Computed values

| Formula | Symmetry | System | Functional | Remark | Result | experiment |
|---|---|---|---|---|---|---|
| GaAlN2 | Pm | -0.75% biaxial strain in the (100) plane | PW91 | - | theoretical band-gap energy 1.9 eV | - |
| tetragonal Pt₂GeSi | P4/mmm | on the lattice of Ru2GeSi | SevenNet-l3i5 (machine-learned potential) | without LO-TO splitting | highest-frequency Γ mode without LO–TO splitting 253 cm-1 | - |
| rocksalt CoO | - | - | rigid-ion Morse (force field) | not the ground state | Voigt–Reuss–Hill shear modulus 94.48 GPa; Hill-averaged Young's modulus 236.7 GPa; elastic tensor component C11 264.1 GPa; elastic tensor component C12 107.1 GPa; elastic tensor component C44 106.9 GPa | shear modulus = 71.3 GPa (cubic, single crystal, 298 K, Hill average from single-crystal moduli), Young's modulus = 170 GPa (before the drop near the Néel temperature), C11 = 260 GPa (298 K), C12 = 146.99 GPa (single crystal, 298 K), C44 = 83 GPa (single crystal, 298 K) |
| BePb4SSe4 | I4mm | - | PBE | - | direction-averaged hole mass m_h (harmonic mean) 0.464 m_0 | - |
| tetragonal Ba₂HfZrO₆ | P4/mmm | - | SevenNet-l3i5 (machine-learned potential) | - | bulk modulus K 153 GPa | - |
| TiBr₃ | - | two-dimensional crystal, +0.75% biaxial strain in its plane | PET-OMat-S+D3(BJ) (machine-learned potential) | - | total energy per atom referenced to zero strain 0.473 meV atom⁻¹; avg. in-plane σ_2D (tension > 0) 0.230 N/m | - |
| cubic CaF₂ | - | -1% biaxial strain in the (111) plane | HSE06@PBE | - | theoretical band-gap energy 9.9 eV | unstrained CaF2 (Fm-3m): band gap = 12.5 eV |
| monoclinic K₆Si₂O₇ | P2₁/c | +4.5% biaxial strain in the (100) plane, other dimensions held | mBJ | - | theoretical smallest direct gap 6.401 eV | - |
| monoclinic SnGeBi₂Sb₂Te₈ | P2 | - | r2SCAN | doubtful: it includes the strain energy of another functional's geometry | ΔE_f -0.1 eV atom⁻¹ | - |
| tetragonal MgZnO₂ | P4̄m2 | +1% biaxial strain in the (001) plane | GW (G₀W₀@PBE) | - | theoretical smallest direct gap 3.564 eV | MgZnO2 (alloy, P63mc): band gap = 4.5 eV (film) |
| cubic Lu₂AgTl | Fm3̄m | - | rev-vdW-DF2 | doubtful: the pseudopotential, basis or grid may have caused an error; without LO-TO splitting | highest-frequency Γ mode without LO–TO splitting 101 cm-1 | - |
| CoCuSn2 | P-3m1 | -0.8% biaxial strain in the (11-20) plane | optB86b-vdW | - | theoretical band-gap energy 0.0 eV | - |
| hexagonal LuZn₃PAs₂ | P6̄m2 | -1% uniaxial strain along [0001] | PBE0@PBE | - | theoretical smallest direct gap 2.355 eV | - |
| CuPt-ordered AlGaAs2 | R3m | - | MACE-MPA-0 (machine-learned potential) | - | volume 24 A^3/atom | - |
| PtCo3GeSi3 | Pm | - | PBE | - | d_min(Ge–first shell) 2.357 Å; longest Ge bond length in the first coordination shell 2.791 Å | - |
| monoclinic GeTi₃O₈ | P2/m | - | PBEsol+U | - | volume 10 A^3/atom | - |
| tetragonal V₂Al | P4₂/mnm | - | PET-OMat-S (machine-learned potential) | - | frequency of the lowest Γ-point optical mode (negative values denote imaginary frequencies) 73.88 cm-1 | - |
| monoclinic Ru₂Ni | C2/m | -1% biaxial strain in the (001) plane | PBEsol | - | a-axis lattice constant 9.385 Å; lattice constant b 2.635 Å; lattice constant c 6.170 Å; calculated density 11.70 g/cc; mean nearest-neighbour distance 2.534 Å; d_min(Ru–first shell) 2.544 Å | - |
| 2H-SiGe | - | - | PET-OMAD-S (machine-learned potential) | - | ΔE relative to Pmma 5.89 meV atom⁻¹ | - |
| PbGeO3 | Cm | +2% uniaxial strain along [100] | HSE06@PBE | - | theoretical smallest direct gap 1.213 eV | - |
| ZrNbCSi | R3m | - | MACE-MPA-0 (machine-learned potential) | - | elastic tensor component C44 64.08 GPa; polycrystalline Poisson's ratio ν (Hill average) 0.318; polycrystalline longitudinal elastic wave velocity v_l 6.143 km/s; aggregate shear-wave velocity V_S 3.177 km/s; θ_D from the mean sound velocity 426.3 K | - |
| monoclinic Cd₄SSeTe₂ | Pm | at 2 GPa | HSE06@PBE | - | theoretical smallest direct gap 1.117 eV | - |
| cubic Hf₃TiN₄ | Pm3̄m | - | SevenNet-0 (machine-learned potential) | - | volume 11 A^3/atom | - |
| cubic ScAs | Fm3̄m | on the lattice of ScP | r2SCAN | - | polycrystalline Poisson's ratio ν (Hill average) 0.260; polycrystalline longitudinal elastic wave velocity v_l 6.508 km/s; aggregate shear-wave velocity V_S 3.706 km/s; θ_D from the mean sound velocity 461.2 K | - |